Calculated properties

r2SCAN run on Be2InF7 [No. 12] finished: total magnetic moment per atom = 0.00 μ_B/atom
PBE run on Cs2Pb2O3 [No. 199] finished: average volume per atom = 28.8 A^3/atom
r²SCAN+U run on breathing pyrochlore LiGaCr4O8, element: Li finished: energy relative to competing phases after complete removal of lithium = 72 meV per atom
HSE06 run on monoclinic LaBiOS2 finished: calculated minimum direct band gap = 1.25 eV [expt.: LaBiOS2 (layered BiS2-type, P4/nmm): band gap = 1.1 eV (ceramic, 300 K, ultraviolet photoemission)]
r2SCAN run on SrEuMgWO6 [No. 216] finished: theoretical density = 7.34 g/cm^3, energy above the convex hull of competing phases = 16 meV per atom, cohesive energy (E_coh) = 6.07 eV/atom
r²SCAN+U run on FeTi2O6 [No. 136] finished: theoretical density = 4.40 g/cm^3, energy above the convex hull of competing phases = 92 meV per atom
r²SCAN+rVV10 run on NaFe2F6 [Cm] finished: theoretical density = 3.61 g/cm^3, cohesive energy (E_coh) = 4.47 eV/atom, DOS at the Fermi level = 0.334 per eV per atom
r2SCAN run on Li4Pd2SnSi [P-4m2] finished: incompressibility = 79 GPa
PBE run on NpIr2Si2 [No. 139] finished: average volume per atom = 16.7 A^3/atom
r2SCAN run on CaEuBe2O4 [No. 82] finished: total magnetic moment per atom = 0.88 μ_B/atom
r2SCAN run on Y3Cu2Zn2P5 [No. 166] finished: calculated electronic band gap = 0.00 eV
r2SCAN run on TlYS2 [No. 164] finished: average volume per atom = 26.6 A^3/atom
r2SCAN run on LiEu2CuSb2 [No. 187] finished: theoretical density = 6.75 g/cm^3, energy above the convex hull of competing phases = 23 meV per atom, cohesive energy (E_coh) = 3.44 eV/atom, DOS at the Fermi level = 0.15 per eV per atom
r²SCAN+rVV10 run on IO2 [No. 14] finished: E_f = -0.26 eV/atom
HSE06+D3 run on V2O3F [No. 74] finished: average volume per atom = 10.4 A^3/atom
r2SCAN run on Sr2BC2N2(CN) [Cmc21] finished: E_f = -0.39 eV/atom
r2SCAN run on LiThFeH5 [No. 44] finished: total magnetic moment per atom = 0.00 μ_B/atom
r2SCAN run on GdOF [No. 12] finished: E_f = -3.92 eV/atom [expt.: GdOF (R-3m): formation enthalpy = -1201 kJ/mol (powder, 298 K, oxide melt drop solution calorimetry)]
HSE06 run on Na2Li5O2Cl3 [No. 139] finished: calculated electronic band gap = 5.56 eV
PBE run on Ni3Bi2S2 [C2/m] finished: theoretical density = 8.33 g/cm^3, energy above the convex hull of competing phases = -34 meV per atom, cohesive energy (E_coh) = 3.94 eV/atom, DOS at the Fermi level = 0.37 per eV per atom [expt.: Ni3Bi2S2 (parkerite, Pmc21): density = 8.4 g/cm³]
r²SCAN+rVV10 run on BaHgSn [P63/mmc] finished: theoretical density = 7.57 g/cm^3, energy above the convex hull of competing phases = -26 meV per atom, cohesive energy (E_coh) = 2.86 eV/atom, DOS at the Fermi level = 0.06 per eV per atom
r2SCAN run on PuMoH9 [No. 187] finished: theoretical density = 6.69 g/cm^3, cohesive energy (E_coh) = 2.88 eV/atom
r2SCAN run on Li2CdSi [No. 194] finished: theoretical density = 3.60 g/cm^3, cohesive energy (E_coh) = 2.47 eV/atom, DOS at the Fermi level = 0.082 per eV per atom
r2SCAN run on MnCoRhGe [F-43m] finished: average volume per atom = 12.8 A^3/atom
r²SCAN+rVV10 run on AgMgScS3 [No. 44] finished: E_f = -1.49 eV/atom
r²SCAN+U run on K2CaMnCl6 [No. 148] finished: average volume per atom = 29.2 A^3/atom
r²SCAN+rVV10 run on Cs2IrO3 [No. 71] finished: average volume per atom = 21.2 A^3/atom
r2SCAN run on NaGeH3 [R3m] finished: average volume per atom = 18.2 A^3/atom
r²SCAN+rVV10 run on Tl3OI [No. 166] finished: average volume per atom = 28.9 A^3/atom
r2SCAN run on BeAl2SiN4 [No. 7] finished: theoretical density = 3.27 g/cm^3, energy above the convex hull of competing phases = 19 meV per atom, cohesive energy (E_coh) = 5.85 eV/atom
PBE run on Ba2OTe2 [Immm] finished: total magnetic moment per atom = 0.00 μ_B/atom
r2SCAN run on Li5Au2Ge2 [No. 164] finished: E_f = -0.48 eV/atom